First-principles data

La2Ti2SiO9 in C2/m / MACE-MPA-0 (machine-learned potential) / volume: 12.8 Å³/atom; vs expt.: volume = 12.42 Å³/atom (diffraction)
AgAl4 in I4/mmm / PBEsol / density: 4.425 g/cm³ / mean distance to the nearest neighbour: 2.815 Å / lattice constant a: 2.884 Å / lattice constant c: 19.48 Å / mean distance from the Ag site to its 12 nearest neighbours: 2.835 Å
ZnV2O6 in Amm2, at 8 GPa / HSE06+BSE / binding energy of the lowest direct exciton: 1.163 eV / energy of the lowest bright exciton: 2.333 eV
MgZn3O2S2 in C2 / HSE06 / highest zone-centre vibration of the computed cell: 513.5 cm⁻¹ / energy of mixing from Zn2OS and Mg2OS in the I-42d structure: -3.011 meV/atom
CaIrRuGe2 in I-4m2 / PET-OMAD-S (machine-learned potential) / volume: 17.7 Å³/atom
WRu2Si in P4/mmm / PBEsol / elastic Debye temperature: 484.3 K
Sc2NiAs in Amm2, -1% biaxial strain in the (001) plane / SCAN+rVV10 / density of states within about 0.2 eV of the Fermi level: 0.517 states/eV per atom / mean Fermi velocity: 3.150 10⁵ m/s / energy relative to the unstrained cell: 3.555 meV/atom / mean in-plane stress, positive in tension: -2.332 GPa
K2Ag2TiS4 in C222 / HSE12s+SOC / calculated band gap: 2.60 eV
ZrPt2S2Se4 in P3m1 / LDA / volume: 20.0 Å³/atom
Sr2Nb2O7 in C2/m / r2SCAN / hole mass (harmonic mean over directions): 1.992 m_e
Li5InO4 in P2/m / MS-PBEl / volume: 9.3 Å³/atom
LaBiO2Cl2 in P4mm / PBEsol / volume: 18.6 Å³/atom
ordered Mg0.5Zn0.5O in P63mc, pressurized to 6 GPa / PBEsol / lowest optical phonon at the zone centre (negative if imaginary): 72.83 cm⁻¹ / mean lattice thermal conductivity at 300 K: 36.59 W/(m K) / lattice thermal conductivity across the c axis at 300 K: 42.51 W/(m K) / lattice thermal conductivity along the c axis at 300 K: 24.77 W/(m K) / mean lattice thermal conductivity at 300 K with a single isotope of each element: 40.12 W/(m K)
HfZr2TaN4 in P2/m / r2SCAN / lattice constant a: 5.529 Å / lattice constant b: 3.196 Å / lattice constant c: 5.539 Å / density: 10.76 g/cm³ / mean distance to the nearest neighbour: 2.238 Å / β of the conventional cell: 109.4 °
CaSc2SnO6 in R3 / r²SCAN+D3(BJ) / hole mass (harmonic mean over directions): 2.634 m_e
Au2InAlS2Se2 in C2 / revTPSS (remark: doubtful: it includes the strain energy of another functional's geometry) / energy of formation: -0.34 eV/atom
ordered Ga0.5Al0.5N in R3m, [11-20] axis strained uniaxially by -0.5% / PET-OMat-S (machine-learned potential) / volume: 11.2 Å³/atom
PbSr3S4 in P4/mmm / SevenNet-l3i5 (machine-learned potential) (remark: without LO-TO splitting) / top optical phonon: 226 cm-1
Co4Ni4AsP3 in I4mm, pressurized to 2.5 GPa / r2SCAN / volume: 11.1 Å³/atom
Ti4WIr3 in I4/mmm / LDA (remark: doubtful: it includes the strain energy of another functional's geometry) / energy of formation: -0.76 eV/atom
InSnSb in P3m1 / SevenNet-l3i5 (machine-learned potential) / energy of formation: -0.01 eV/atom
rock-salt GaTe / optB88-vdW / density of states within about 0.2 eV of the Fermi level: 0.441 states/eV per atom / mean Fermi velocity: 10.44 10⁵ m/s
CsRb2InBr4 in P2/m, [010] axis strained uniaxially by +3.6% / r2SCAN / lattice constant a: 8.416 Å / lattice constant b: 5.098 Å / lattice constant c: 8.453 Å / density: 3.612 g/cm³ / mean distance to the nearest neighbour: 3.433 Å / shortest distance from Rb to its first shell of neighbours: 3.393 Å
Y2LuGaN in P4/mmm, constrained to the Y2ScGaN lattice / r2SCAN / density of states within about 0.2 eV of the Fermi level: 0.378 states/eV per atom / Drude plasma energy (mean over directions): 3.454 eV / Drude plasma energy (in the basal plane): 3.538 eV / Drude plasma energy (along c): 3.280 eV / resistivity times mean free path, ρλ (mean over directions): 20.36 10⁻¹⁶ Ω m² / resistivity times mean free path, ρλ (in the basal plane): 19.41 10⁻¹⁶ Ω m²
rock-salt AgCl in Fm-3m, +1.6% uniaxial strain along [111] / HSE06+BSE (remark: doubtful: the pseudopotential, basis or grid may have caused an error) / refractive index at 589 nm with excitons: 2.418; vs expt.: unstrained AgCl (Fm-3m): refractive index = 2.071 (at 589.3 nm)
ZrNiGeSi in Pmn21 / SG4 / volume: 14.8 Å³/atom
Cd3Zn3S2Se4 in Cm / PBEsol / volume: 24.0 Å³/atom
AgCNSe in Pnnm / r2SCAN / calculated smallest direct gap: 2.318 eV
Sr3YO in Pm-3m / PBEsol (remark: without LO-TO splitting) / top optical phonon: 177 cm-1
1T-HfTe2, pressurized to 0.5 GPa / HSE06+D3(BJ) / calculated band gap: 0.00 eV
BaCaSbF in P4/nmm / LDA / calculated band gap: 1.07 eV
BaHfP2O8 in P-3m1 / HSE06 / calculated band gap: 6.31 eV